Computed values

We ran r2SCAN+rVV10 on zinc-blende InP (F-43m) (remark: without LO-TO splitting) and found that its highest-frequency Γ mode without LO–TO splitting is 300 cm^-1. In the lab, InP (F-43m) shows a highest zone-centre phonon of 302 cm⁻¹ (zinc blende, confocal micro-Raman).
We ran revPBE+D3 on CsNO3 (P31) and found that its cell length a is 11.229 Å and its unit-cell parameter c is 7.939 Å. In the lab, CsNO3 (P31) shows a = 10.95, c = 7.8 Å (diffraction).